Calculated properties

When CuNi2Co [P4mm, tetragonal] is calculated with PBE, the volume per atom is 11 Å3/atom.
When Ni2Co4Rh [R3m, rhombohedral] is calculated with SevenNet-l3i5 (machine-learned potential), the volume per atom is 12 Å3/atom.
We ran PET-OMat-S (machine-learned potential) on Cd4TeS3 [P-43m, cubic] and found that its volume per atom is 29 Å3/atom.
We ran PBEsol on HgCd4Te5 [I-4, tetragonal] and found that its volume per atom is 34 Å3/atom.
When SnSi2Ge3 [C2] is calculated with PBE, the volume per atom is 24 Å3/atom.
We ran PBEsol on Mo6AlPt [Pm-3] and found that its volume per atom is 15 Å3/atom.
We ran PBE on Si3GeO8 [C2/m, monoclinic] and found that its volume per atom is 9 Å3/atom.
We ran PET-MAD-S 1.6 (machine-learned potential) on Al5Sb2As3 [Cm] and found that its volume per atom is 25 Å3/atom.
When In2AlAs3 [Cmc21, orthorhombic] is calculated with PET-OMat-S (machine-learned potential), the volume per atom is 27 Å3/atom.
When Hf3SSe3Te2 [Cm] is calculated with r2SCAN+D3(BJ), the volume per atom is 27 Å3/atom.
We ran LDA on GaSc3N4 [Cmmm, orthorhombic] and found that its volume per atom is 10 Å3/atom.
We ran PBE on TaAsP [P2/m, monoclinic] and found that its volume per atom is 17 Å3/atom.
We ran PBE on ZnCdTe2 [Pmn21, orthorhombic] and found that its volume per atom is 33 Å3/atom.
As measured, AuMg (Pm-3m) has a volume of 17.48 Å³/atom (diffraction). When CsCl-type AuMg is calculated with PBEsol, the volume per atom is 17 Å3/atom.
In the lab, HfO2 (P21/c) shows a volume of 11.53 Å³/atom (diffraction). We ran PBE+D3(BJ) on hafnium dioxide (HfO2) [P-3m1, trigonal] and found that its volume per atom is 14 Å3/atom.
Measurements on ZnTe (F-43m) find a volume of 28.22 Å³/atom (diffraction). When cubic zinc telluride is calculated with r2SCAN, the volume per atom is 29 Å3/atom.
When Si (Fd-3m) is measured, the volume is 20.02 Å³/atom (298 K, diffraction). When diamond cubic Si [Fd-3m] is calculated with CHGNet 0.3.0 (machine-learned potential), the volume per atom is 20 Å3/atom.
We ran PBEsol on LN-type zinc tin trioxide and found that its volume per atom is 11 Å3/atom.
We ran PBEsol on SnCoSc [Fmmm, orthorhombic] and found that its volume per atom is 17 Å3/atom.
We ran PET-MAD-S 1.6 (machine-learned potential) on WTeCrMoO12 [P4, tetragonal] and found that its volume per atom is 13 Å3/atom.
Experimentally, GeSe (Pnma) has a volume of 22.57 Å³/atom (diffraction). We ran rev-vdW-DF2 on alpha-germanium(II) selenide and found that its volume per atom is 23 Å3/atom.
Measurements on HfOs (Pm-3m) find a volume of 16.99 Å³/atom (diffraction). When HfOs [Pm-3m] is calculated with MACE-MPA-0 (machine-learned potential), the volume per atom is 17 Å3/atom.
In the lab, CdAu (Pm-3m) shows a volume of 18.30 Å³/atom (diffraction). We ran PBEsol on CdAu [R-3m, rhombohedral] and found that its volume per atom is 18 Å3/atom.
When AlBAs2 [R3m, rhombohedral] is calculated with PET-OMAD-S (machine-learned potential), the volume per atom is 18 Å3/atom.